Computed values

Crystal	Symmetry	Case	Theory	Remark	Result	expt.
cubic Y$_{6}$Pd$_{16}$Ga$_{7}$	Fm$\bar{3}$m	-	r²SCAN	-	shear elastic modulus 45 GPa; modulus of elasticity in tension 121 GPa	-
orthorhombic GeSeF$_{2}$	Pna2$_{1}$	-	HSE06	-	calculated lowest direct bandgap 4.24 eV; calculated band gap with SOC 4.14 eV; density 3.16 g/cm³; energy relative to the most stable decomposition products -4 meV atom⁻¹	-
orthorhombic Mg$_{2}$ZnTe$_{3}$	Imm2	-	r2SCAN+rVV10	-	formation energy from the elements -0.8 eV/atom	-
orthorhombic SnWO$_{4}$	-	-	r²SCAN	-	atomic volume 14 Å3/atom	volume = 13.65 Å³/atom (diffraction)
trigonal PbMgTeO$_{6}$	P$\bar{3}$1c	-	r2SCAN+rVV10	-	atomic volume 12 Å3/atom	-
orthorhombic Cs$_{2}$CuSbSe$_{4}$	Fddd	-	HSE06	-	formation energy from the elements -0.7 eV/atom	-
CaLaGe3	Cmcm	(131) surface	r²SCAN	-	WF 3.7 eV	-
orthorhombic PdGe$_{2}$	Cmce	dilute P impurity	r²SCAN	-	P solution energy E$_{sol}$ 0.33 eV; dissolution energy of phosphorus at saturation 0.66 eV; change in supercell volume due to one P atom -1.7 Å3; ΔH$_{sol}$(saturation) − ΔH$_{sol}$(elemental reference) 0.33 eV	-
orthorhombic SiC	Pbam	-	r²SCAN	-	B$_{0}$ 223 GPa	SiC (β (cubic), F-43m): bulk modulus = 210 GPa
Bi2W2O9	Pbcn	-	DD-r2SCANH with spin-orbit coupling	-	calculated band gap 3.9 eV	Bi2W2O9 (aurivillius-like): band gap = 3.0 eV
tetragonal BaLaPd$_{2}$	P4/mmm	-	r²SCAN	-	magnetization M 0.0 μB/atom	-
trigonal NaTi$_{6}$Ta$_{4}$V$_{3}$NS$_{25}$	P3	-	r²SCAN	-	calculated lowest direct bandgap 0.36 eV	-
tetragonal NiPtZn$_{2}$	P4/mmm	-	r²SCAN	-	density 12.39 g/cm³; energy relative to the most stable decomposition products 32 meV atom⁻¹; cohesive energy E$_{c}$ 3.74 eV/atom; total density of states (TDOS) at E$_{F}$ 0.27 per eV per atom	-
trigonal TeSe$_{3}$	P3$_{1}$21	(10$\bar{1}$0) slab	r2SCAN+rVV10	-	surface energy σ 0.2 J m-2	-
barium nickel oxide (BaNiO2)	#63	(131) surface, non-spin-polarized	r2SCAN+rVV10	may be polar	surface energy σ 1.3 J m-2	-
trigonal CaCd$_{2}$P$_{2}$	P$\bar{3}$m1	-	r2SCAN+rVV10	-	magnetization M 0.0 μB/atom	-
hexagonal ordered Ta$_{0.5}$Nb$_{0.5}$Si$_{2}$	P6$_{4}$22	-	r²SCAN	-	atomic volume 14 Å3/atom	-
Cs3In4B4N4	P-6m2	-	r2SCAN+rVV10	-	B$_{0}$ 38 GPa	-
orthorhombic NaOH·H$_{2}$O	Pbca	-	r2SCAN+rVV10	-	magnetization M 0.0 μB/atom	-
NiCuH	P4/mmm	(001) surface	the study of adsorption in HSE06 (starting from r2SCAN's structures)	-	HSE06 adsorption energy of H -0.35 eV	-
orthorhombic Sn$_{3}$I$_{4}$Br$_{2}$	Fdd2	-	r²SCAN	-	formation energy from the elements -0.6 eV/atom	-
rhombohedral RbLuO$_{2}$	R$\bar{3}$m	-	r2SCAN+rVV10	-	magnetization M 0.0 μB/atom	-
hexagonal LaTaNi$_{2}$Si$_{2}$	P6$_{3}$/mmc	-	r²SCAN	-	magnetization M 0.0 μB/atom	-
Mn3PdGe4	R3	-	r²SCAN	the magnetic order is undecided	magnetization M 0.0 μB/atom	-